Simulation summary

| compound | symmetry | case | theory | result | experiment |
|---|---|---|---|---|---|
| rhombohedral double perovskite BiBa<sub>2</sub>SbO<sub>6</sub> | - | +0.5% biaxial strain in the (0001) plane | hybrid DFT (HSE06) | absorption edge at α = 10 μm⁻¹ 3.970 eV; reflectance at 589 nm 13.27 %; real part of the complex refractive index at 589 nm 2.146; optical constant k at λ = 589 nm 0.000; real part of the complex refractive index at 193 nm 1.954; optical constant k at λ = 193 nm 0.825 | - |
| SnWO5 | C2 | - | G0W0+BSE | exciton binding energy (lowest direct state) 0.724 eV; lowest bright exciton energy 3.933 eV; refractive index at 589 nm including excitonic effects 2.222 | - |
| NbZnF<sub>6</sub> | No. 225 | - | DFT (PBEsol) | E<sub>form</sub> -2.7 eV per atom | - |
| ZnS | Cmcm | - | vdW-DF-C09 | volume per atom 18 Å³/atom | ZnS (8-layer polytype, P63mc): volume = 19.71 Å³/atom (diffraction) |
| Ce3GeN | Pm-3m | - | PET-OMat-S (machine-learned potential) | volume per atom 22 Å³/atom | - |
| ZnMg<sub>4</sub>S<sub>5</sub> | No. 160 | +0.75% uniaxial strain along [11-20] | SevenNet-l3i5 (machine-learned potential) | volume per atom 23 Å³/atom | - |
| WGaInO<sub>6</sub> | No. 163 | -1.5% uniaxial strain along [0001] | DFT (r2SCAN) | volume per atom 11 Å³/atom | - |
| D022 Al<sub>3</sub>V | - | +3.6% shear strain between [100] and [001] | r2SCAN-L | DOS near E<sub>F</sub> (about ±0.2 eV) 0.233 states/eV per atom; ⟨v<sub>F</sub>⟩ 1.980 10⁵ m/s; energy difference ΔE with respect to the unstrained lattice 6.522 meV per atom; shear stress 4.092 GPa | - |